Computed values

compound  space group  theory  remark  volume [Å³/atom]  lab value
chalcopyrite copper gallium diselenide  -  LAK  -  23.0  volume = 21.76 Å³/atom (293 K, diffraction)
alpha-TiPt  -  r2SCANh  -  15.4  TiPt (Pm-3m): volume = 16.26 Å³/atom (diffraction)
Sb5O7I  P21/c  rVV10  -  19.6  volume = 19.20 Å³/atom (diffraction)
KV$_2$O$_4$(IO$_3$)$_3$  Ima2, #46  HSE  -  15.5  volume = 15.30 Å³/atom (293 K, diffraction)
tantalum trichloride  C2/m, #12  B3LYP  it relaxed far from the starting structure  40.7  TaCl3 (Fd-3m): volume = 41.17 Å³/atom (diffraction)
PdGa  P213  r2SCAN+D4  -  14.6  volume = 14.68 Å³/atom (295 K, diffraction)
rock-salt calcium oxide  Fm$\bar{3}$m, #225  HSE06+D3  -  13.3  volume = 13.97 Å³/atom (293 K, diffraction)
RbBa2P5O15  Pc  r2SCAN0  -  15.0  volume = 14.94 Å³/atom (173 K, diffraction)
sellaite (magnesium fluoride)  -  r2SCANh  -  10.8  volume = 10.73 Å³/atom (diffraction)
chalcopyrite copper gallium sulfide  -  BLYP  -  20.4  volume = 18.75 Å³/atom (diffraction)
LuAu$_2$  I4/mmm, #139  GGA-PBEsol  -  19.3  -
B11 ZrAg  P4/nmm  HSE06+D3  -  19.0  volume = 19.85 Å³/atom (diffraction)
Rb3Sb2Br9  P-3m1  GGA-PBE  -  39.2  volume = 37.89 Å³/atom (diffraction)
NaVSi2O6  C2/c  BEEF-vdW  -  11.1  volume = 10.70 Å³/atom (diffraction)
RbCuZrS$_3$  Cmcm, #63  r²SCAN  -  22.7  -
A15 Nb$_3$Ir  -  BEEF-vdW  -  17.3  volume = 16.92 Å³/atom (diffraction)